First-principles data

Within r²SCAN+SOC, cubic RuFe₄Ta (space group F4̄3m) is found to have a magnetic polarization J (spin only) of 1.64 T. monoclinic CuZnSe₂O₆ (space group P2₁/c) was studied in r²SCAN+SOC, where its magnetic polarization J (spin only) equals 0.10 T. cubic AlMnTa₆ (space group Pm3̄) was studied in r²SCAN+SOC, where its magnetic polarization J (spin only) equals 0.07 T. orthorhombic Cs₂VO₈P₂ (space group Pnma) was studied in r²SCAN+SOC, where its magnetic polarization J (spin only) equals 0.05 T. Within r²SCAN+SOC, cubic Pt₂Ni₂₁B₆ (space group Fm3̄m) is found to have a magnetic polarization J (spin only) of 0.13 T. Within r²SCAN+SOC, rhombohedral Al₂Fe₇Y₃ (space group R3̄m) is found to have a magnetic polarization J (spin only) of 0.80 T. Within r²SCAN+SOC, LiMgPdSn-type CoFeVSi is found to have a magnetic polarization J (spin only) of 0.52 T. Experimentally, CoFeVSi (alloy, Fm-3m) has a saturation moment per atom of 0.525 μB (film, 10 K, saturation magnetisation). Within r²SCAN+SOC, rhombohedral MoBe₂RbF₈ (space group R3̄) is found to have a magnetic polarization J (spin only) of 0.21 T. Within r²SCAN+SOC, cubic AgCo₄Zr (space group F4̄3m) is found to have a magnetic polarization J (spin only) of 0.85 T. cubic InFe₄Hf (space group F4̄3m) was studied in r²SCAN+SOC, where its magnetic polarization J (spin only) equals 1.19 T. cubic MnFr₂F₆ (space group Fm3̄m) was studied in r²SCAN+SOC, where its magnetic polarization J (spin only) equals 0.18 T. KCaMoF6 (space group P-31c) was studied in r²SCAN+SOC, where its magnetic polarization J (spin only) equals 0.22 T. cubic Co₇W (space group Fm3̄m) was studied in r²SCAN+SOC, where its magnetic polarization J (spin only) equals 1.15 T. Within r²SCAN+SOC, cubic PdCo₄Hf (space group F4̄3m) is found to have a magnetic polarization J (spin only) of 0.95 T. tetragonal YGdLi₂F₈ (space group I4̄) was studied in r²SCAN+SOC, where its magnetic polarization J (spin only) equals 0.56 T. rhombohedral Mn₃Cu₃S₈ (space group R3̄m) was studied in r²SCAN+SOC, where its magnetic polarization J (spin only) equals 0.40 T.